Calculated properties

Crystal	Symmetry	Case	Method	Cell volume per atom [Å³ per atom]	measured
ZnCd3Te4	P-43m	-	Stillinger-Weber (force field)	32.5	-
rock-salt LaAs	Fm-3m	+0.5% uniaxial strain along [111]	revPBE+D3(BJ)	28.5	unstrained LaAs (Fm-3m): volume 29.09 Å³/atom (diffraction)
orthorhombic SnCdLa₂	Amm2, No. 38	-	PET-OMat-S (machine-learned potential)	32.5	-
chalcopyrite zinc tin diarsenide	-	-	PET-OMat-S (machine-learned potential)	26.3	volume 25.04 Å³/atom (diffraction)
Lu4Co2Ni11B4	Cmmm	-	DFT-PBE	13.0	-
rock-salt VO	Fm-3m	-3% biaxial strain in the (110) plane	MACE-MPA-0 (machine-learned potential)	10.6	unstrained VO (Fm-3m): volume 8.74 Å³/atom (diffraction)
cubic ordered Hf₀.₂₅Zr₀.₇₅Se₂	P-43m, No. 215	-	GFN1-xTB (tight binding)	23.7	-
trigonal ordered In₀.₅Al₀.₅N	P3m1, No. 156	-	DFT-PBEsol	13.0	-
rhombohedral ordered In₀.₄Ga₀.₆N	R3m, No. 160	-	DFT-PBEsol	13.0	-
wurtzite gallium mononitride	P6₃mc, No. 186	-1% (0001) biaxial strain	DFT-PBEsol	11.2	unstrained GaN (P63mc): volume 11.52 Å³/atom (diffraction)
rutile-type silicon(IV) oxide	-	-	PBE+D3(BJ)	7.9	volume 7.77 Å³/atom (diffraction)
trigonal LiAg₅F₆	P-3m1, No. 164	-	PW91	14.0	-
cubic ordered Ba₀.₅Sr₀.₅TiO₃	Fm-3m, No. 225	-	PBE+U	12.7	-
orthorhombic ordered Sn₀.₅Ge₀.₅N	Ima2, No. 46	+1% (001) biaxial strain	PET-OMAD-S+D3(BJ) (machine-learned potential)	13.7	-
tetragonal caesium superoxide	-	-2% (001) biaxial strain	DFT (LDA)	20.1	unstrained CsO2 (I4/mmm): volume 24.55 Å³/atom (diffraction)
HfTi3O8	C222	-2% biaxial strain in the (001) plane	PET-OMat-S (machine-learned potential)	12.1	-